First-principles data

| compound | symmetry | system | theory | result | experiment |
|---|---|---|---|---|---|
| YTi2N3 | P-3m1, No. 164 | - | r2SCAN+D3(BJ)-ATM | V/N 10.8 Å^3/atom | - |
| hexagonal diamond (carbon) | - | - | PET-OMAD-S (machine-learned potential) | frequency of the lowest Γ-point optical mode (negative values denote imaginary frequencies) 497.4 cm^-1; mean κ_lat (T = 300 K) 1597 W m-1 K-1; κL perpendicular to c at 300 K 1651 W m-1 K-1; c-axis phonon thermal conductivity κph at T = 300 K 1490 W m-1 K-1; isotopically pure lattice thermal conductivity κ_pure at 300 K, averaged over x, y and z 1991 W m-1 K-1 | C (diamond, Fd-3m): thermal conductivity 2000 W/(m K) (293 K); C (graphite, P63/mmc): thermal conductivity 2000 W/(m K) (in the basal plane, bulk), thermal conductivity 5.4 W/(m K) (along c, 295 K) |
| rutile VO2 | P42/mnm | - | DFT (PBEsol) | frequency of the lowest Γ-point optical mode (negative values denote imaginary frequencies) -245.2 cm^-1 | - |
| Hf3TiPb2 | Fmm2, No. 42 | - | OFR2 | V/N 21.9 Å^3/atom | - |
| Sn3GeS2Se6 | P3m1, No. 156 | (0001) in-plane biaxial strain of +1.6% | rVV10 | E(ε) − E(0) 3.508 meV/atom; mean biaxial stress (tension positive) 1.146 GPa | - |
| CdO | Fm-3m | +1.6% biaxial strain in the (001) plane | WC | density of states N(E) averaged over approximately EF ± 0.2 eV 0.195 states/eV per atom; mean carrier speed at the Fermi energy 2.285 10⁵ m/s | - |
| MoRu | Pm-3m, No. 221 | - | DFT-LDA | E_f 0.37 eV/atom | - |
| Fe2AlSi | P4/mmm | - | DFT-LDA | elastic constant C13 159.6 GPa; elastic constant C33 388.8 GPa; elastic constant C44 164.5 GPa; ν_VRH 0.251; polycrystalline longitudinal elastic wave velocity vl 8.083 km/s; polycrystalline shear wave velocity 4.658 km/s | - |